[r²SCAN] Sr2SnPbSi in Pm, -1.2% biaxial strain parallel to (010) (remark: without LO-TO splitting): top optical phonon = 292 cm-1
[OFR2] TaMo3 in Immm: volume = 15.9 Å³/atom
[r²SCAN] Hg2Cd3S5 in R3m, constrained to the Hg2Zn3S5 lattice: lowest optical phonon at the zone centre (negative if imaginary) = -27.03 cm⁻¹
[PBEsol] YBaCuFeO5 in P4mm (remark: not the ground state): net moment = 0.48 μB/atom
[PBEsol] Cu2HgGeSSe3 in Cm: lowest optical phonon at the zone centre (negative if imaginary) = 36.07 cm⁻¹
[r²SCAN] CuZn2Si in Pmm2 (remark: doubtful): resistivity times mean free path, ρλ (mean over directions) = 8.410 10⁻¹⁶ Ω m²
[r2SCAN+D3(BJ)] AgNCO in Cmcm, +1% biaxial strain parallel to (100): volume = 14.6 Å³/atom
[AM05] Cs2KRbAu2P2 in Pm: volume = 32.3 Å³/atom
[MS1] fluorite-type PtAl2 in Fm-3m, +1.2% uniaxial strain along [111]: theoretical band gap = 0.00 eV; vs measured: unstrained PtAl2 (Fm-3m): band gap = 0 eV (a metal, no gap)
[PET-MAD-S 1.6 (machine-learned potential)] PbCaF4 in I41/amd: shear modulus (Hill average) = 29.45 GPa, Young's modulus (Hill average) = 78.41 GPa, elastic constant C11 = 127.9 GPa, elastic constant C12 = 57.91 GPa, elastic constant C13 = 51.53 GPa, elastic constant C33 = 120.2 GPa
[r²SCAN] PdZn in C2/m (remark: without LO-TO splitting): top optical phonon = 222 cm-1
[r2SCAN+D3(BJ)] HfZrSnS6 in Cm, +2% biaxial strain in the (001) plane: volume = 23.5 Å³/atom
[HSE06] KSeO2H in P21/m (remark: without LO-TO splitting): top optical phonon = 2045 cm-1
[HSE12s] Ti6SiSn2 in P-62m: theoretical band gap = 0.00 eV
[r²SCAN] indium(I) sulfide in Cmcm, -3% biaxial strain parallel to (001): longest distance from S to its first shell of neighbours = 2.999 Å, strain normal to the (001) plane = 0.683 %
[HSE06] sphalerite-type cadmium selenide, +1% biaxial strain parallel to (110): volume = 29.4 Å³/atom; vs measured: unstrained CdSe (P63mc): volume = 28.05 Å³/atom (diffraction)
[HSE06] Cr2MoVN4 in P3m1, +2.4% biaxial strain parallel to (0001): theoretical band gap = 0.00 eV
[HSE06] ZrNiCuAl in F-43m: bulk modulus = 148 GPa
[r²SCAN] RuIr3Ga4 in Im-3m: density of states within about 0.4 eV of the Fermi level = 0.178 states/eV per atom, shear modulus (Hill average) = 99.33 GPa, Young's modulus (Hill average) = 262.6 GPa, highest zone-centre vibration of the computed cell = 250.6 cm⁻¹, energy of mixing from IrGa and RuGa in the Pm-3m structure = -67.35 meV/atom, Poisson's ratio (Hill average) = 0.322
[LDA] GaAl2N3 in Immm, +1.5% biaxial strain in the (010) plane, other dimensions held: theoretical band gap = 2.39 eV; vs measured: GaAl2N3 (alloy, P63mc): band gap = 4.87 eV (film, optical transmittance and reflectance)
[r2SCAN+rVV10] Pb5Se4Te in R-3m (remark: doubtful: it includes the strain energy of another functional's geometry): energy of formation = -0.65 eV/atom
[TPSS] Ir2GeSb in Pmc21: density of states within about 0.2 eV of the Fermi level = 0.158 states/eV per atom
[HSE06] scandium monoselenide in P-6m2: density of states within about 0.2 eV of the Fermi level = 1.122 states/eV per atom, mean Fermi velocity = 2.941 10⁵ m/s
[LDA] MgTiAuPd in F-43m: density of states within about 0.2 eV of the Fermi level = 0.852 states/eV per atom, mean Fermi velocity = 3.668 10⁵ m/s
[r²SCAN] Ga3Al2Bi4Sb in P1: energy of formation = -0.05 eV/atom
[PBEsol] NbWTiC3 in Amm2: longitudinal speed of sound in a polycrystal = 6.772 km/s, transverse speed of sound in a polycrystal = 3.295 km/s, elastic Debye temperature = 499.8 K
[SevenNet-l3i5 (machine-learned potential)] Mg2Cd3ZnO6 in C2: bulk modulus = 81 GPa
[PBEsol] TaNb5Cd3Ag in Amm2: volume = 18.2 Å³/atom
[HSE12s] GaMoO4F in P4/nmm, at p = 4 GPa: theoretical band gap = 5.00 eV
[non-SCC DFTB (tight binding)] orthorhombic tridymite (silica) in C2221, +0.5% biaxial strain parallel to (001): energy relative to the unstrained cell = 0.162 meV/atom, mean in-plane stress, positive in tension = 0.377 GPa
[r²SCAN] ScYN2 in P2/m: density = 5.132 g/cm³, mean distance to the nearest neighbour = 2.308 Å, lattice constant a = 5.782 Å, lattice constant b = 3.332 Å, lattice constant c = 8.156 Å, β of the conventional cell = 90.04 °
[r2SCAN+rVV10] HfCoV2Ge2 in I4mm: volume = 14.9 Å³/atom